Co3LuB2 [#191] / AM05 / spin moment of Co: 0.00 μB
CoGa2O4 [Imma] / HSE06 hybrid DFT / spin moment of Co: 2.60 μB
B20 CoSi [P213] / r²SCAN+D4 / spin moment of Co: 0.00 μB
CoPS3 (cobalt phosphorus trisulfide) [#12] / revTPSS (remark: it relaxed far from the starting structure) / spin moment of Co: 0.93 μB [experiment: ordered moment 3.5 μB (monoclinic layered, single crystal, for Co, 10 K, single-crystal neutron diffraction)]
B2 cobalt aluminide / DFT (PBEsol) / spin moment of Co: 0.00 μB
corundum-type Nb2Co4O9 / r²SCAN+D3 (remark: D3 may have made this false) / spin moment of Co: 2.53 μB [experiment: ordered moment 2.52 μB (trigonal, for Co, neutron diffraction)]
Heusler FeCo2Ge / r²SCAN0 / spin moment of Co: 1.62 μB / spin moment of Fe: 3.38 μB [experiment: ordered moment 2.56 μB (for Fe, 5 K, powder neutron diffraction)]
CoB (cobalt monoboride) [#62] / vdW-DF-cx / spin moment of Co: 0.00 μB
Na7Co2O6 [C2/c], on the r2SCAN structure / r²SCAN with its own U and V / spin moment of Co: 2.75 μB
stannite copper cobalt tin sulfide / BEEF-vdW / spin moment of Co: 2.09 μB
Heusler FeCo2Si / DFT-LDA / spin moment of Co: 1.17 μB / spin moment of Fe: 2.50 μB [experiment: ordered moment 1.2 μB (L2_1 full Heusler, for Co, 300 K, XMCD at L2), ordered moment 2.6 μB (L2_1 full Heusler, for Fe, 300 K, XMCD at L2)]
Co3O4 (tricobalt tetroxide) [#227] / PBE0 / spin moment of Co: 2.48 μB [experiment: ordered moment 3.26 μB (spinel, powder, for Co, 4.2 K, neutron diffraction)]